DFT results

1. PbO, sheet, +2.4% uniaxial strain in its plane, at right angles to a shortest lattice vector, other dimensions held: GGA-PBE orientationally averaged effective hole mass (harmonic average) 2.866 mₑ, strain-induced change in total energy 0.541 meV per atom, uniaxial stress (tension positive) 0.297 N/m
2. tetragonal La₂RuAlO₆ (space group No. 87), +1.2% uniaxial strain along [001]: GGA-PBE calculated band-gap energy 0.00 eV
3. InGaAl2O6 (space group Cm), -2% biaxial strain in the (010) plane: r²SCAN volume per atom 10.6 Å3/atom
4. C (space group R-3): AM05 volume per atom 5.5 Å3/atom; vs measured: C (Fd-3m): volume 5.67 Å³/atom (303 K, diffraction)
5. monoclinic CsBaSb₄ (space group No. 6), -0.5% biaxial strain in the (100) plane: revPBE+D3(BJ) calculated band-gap energy 0.00 eV
6. cubic Na₃LiO₂ (space group No. 224): HSE calculated minimum vertical band gap 4.001 eV
7. Sb₂SeTe₂, two-dimensional (2D) nanosheet, +3% biaxial strain in its plane: LDA (remark: doubtful) ionization potential 5.80 eV
8. trigonal Si₅C (space group No. 156), on the lattice of Ge5C: LDA DOS within ~0.2 eV of E_F 0.070 states/eV per atom
9. monoclinic SnCSi (space group No. 8): GGA-PBE (remark: without LO-TO splitting) ω_max(Γ) 884 cm⁻¹
10. monoclinic Sn₄SSe₇ (space group No. 6): r2SCAN+D3(BJ) (remark: doubtful) orientationally averaged effective hole mass (harmonic average) 0.474 mₑ
11. monoclinic Ta₂O₅ (space group No. 12), -1.5% biaxial strain in the (001) plane, other dimensions held: LDA effective mass of electrons 0.42 mₑ
12. tetragonal ScCd₄ (space group No. 87), -3% uniaxial strain along [001]: r²SCAN Fermi-level density of states 0.538 states/eV per atom
13. orthorhombic Nb₃CN₂ (space group No. 47): GGA-PBE formation energy from the elements -0.88 eV atom⁻¹
14. rhombohedral Zr₃Si₃N₈ (space group No. 146): r²SCAN calculated minimum vertical band gap 2.903 eV
15. monoclinic In₈P₇As (space group No. 8): PET-MAD-S 1.6 (machine-learned potential) formation energy from the elements -0.38 eV atom⁻¹
16. rock-salt ScSb (space group No. 225): SevenNet-l3i5 (machine-learned potential) (remark: without LO-TO splitting) ω_max(Γ) 171 cm⁻¹
17. cubic double perovskite Ba₂YNbO₆, +1% biaxial strain in the (111) plane, other dimensions held: r²SCAN (remark: without LO-TO splitting) ω_max(Γ) 786 cm⁻¹; vs measured: unstrained Ba2YNbO6 (Fm-3m): highest zone-centre phonon 806 cm⁻¹ (powder, Raman)
18. orthorhombic K₂Ca₂Cl₅Br (space group No. 65): PET-MAD-S 1.6+D3(BJ) (machine-learned potential) (remark: without LO-TO splitting) ω_max(Γ) 301 cm⁻¹
19. W3MoFe8 (space group P3m1): GGA-PBE (remark: doubtful) volume per atom 12.2 Å3/atom
20. orthorhombic HfSi₂O₆ (space group No. 21), -0.8% biaxial strain in the (100) plane: GGA-PBE strain-induced change in total energy 1.091 meV per atom, ⟨σ_∥⟩ (tension positive) -1.141 GPa
21. hexagonal Cd₂SSe (space group No. 186): GGA-PBEsol lowest ω_opt(Γ) (< 0 if imaginary) 27.92 cm⁻¹
22. rhombohedral Y₂Se₃ (space group No. 166): PBE+D3(BJ) volume per atom 27.5 Å3/atom
23. monoclinic AgCrF₄ (space group No. 13): r²SCAN calculated band gap on the k-point mesh, which may exceed the true gap (0 if below 0.1 eV) 2.10 eV
24. Au2In3Sb (space group R3m): GGA-PBEsol DOS within ~0.2 eV of E_F 0.363 states/eV per atom
25. triclinic FeCrF₅ (space group No. 2): r²SCAN maximum local spin moment 3.720 Bohr magnetons
26. Nb3W3C2N4 (space group Cm), +0.75% biaxial strain in the (001) plane: SevenNet-0 (machine-learned potential) strain-induced change in total energy 0.953 meV per atom, ⟨σ_∥⟩ (tension positive) 1.939 GPa
27. Y2Sc2InN5 (space group R3m), -0.75% uniaxial strain along [0001]: GGA-PBEsol volume per atom 12.6 Å3/atom
28. tetragonal PbTi₂SnO₆ (space group No. 123), at 4.5 GPa: GGA-PBEsol (remark: doubtful) effective mass of electrons 0.63 mₑ
29. L12 Fe₃Pd: vdW-DF-cx volume per atom 12.4 Å3/atom; vs measured: volume 13.91 Å³/atom (diffraction)
30. hexagonal InAlO₃ (space group No. 194), +1% biaxial strain in the (0001) plane, other dimensions held: GGA-PBEsol average nearest-neighbor distance 1.951 Å, shortest In–X distance (X in the first shell) 2.188 Å, longest In–neighbour distance in the first coordination sphere 2.188 Å
31. rutile-type ZrO2 (space group P42/mnm), +1.2% biaxial strain in the (001) plane: GGA-PBEsol lowest ω_opt(Γ) (< 0 if imaginary) 121.4 cm⁻¹
32. cubic BaZrO3 (space group Pm-3m): TPSS calculated band-gap energy 3.29 eV; vs measured: band gap 5.33 eV (cubic perovskite)